Simulation summary

crystal, symmetry, measured, theory, formation energy [eV per atom]
PrNaF4, "P1, no. 1", "PrNaF4 (alloy, P-6): formation enthalpy = -2290 kJ/mol (298 K, oxide melt solution calorimetry)", r2SCAN+rVV10, -3.99
ZnCa7F16, "Fm-3m, no. 225", -, PBE0, -3.86
V6GeAs, "Pm-3, no. 200", -, r2SCAN meta-GGA, -0.46
zincochromite (zinc chromite), -, formation enthalpy = -1548.1 kJ/mol (298 K), r2SCAN meta-GGA, -2.28
Sn7Hf8O32N, "Fmmm, no. 69", -, r2SCANh, -2.49
RhCu2Zn5, P4/mmm, -, r2SCAN+rVV10, -0.22
Au2OsSc8, "C2/m, no. 12", -, r2SCANh, -0.56
CdI2-type hafnium ditelluride, -, -, optB88-vdW, -0.83
BiSb3Te3, "R-3m, no. 166", -, r2SCAN+rVV10, -0.14
CrTe8Se7O32, "P1, no. 1", -, r2SCAN meta-GGA, -0.96
magnesium niobate (MgNb2O6), "P4_2/mnm, no. 136", "MgNb2O6 (Pbcn): formation enthalpy = -2576 kJ/mol (powder, DSC heat of reaction of MgO with Nb2O5)", r2SCAN+rVV10, -3.00
Ba3Li4As4, "Immm, no. 71", -, r2SCAN+rVV10, -1.13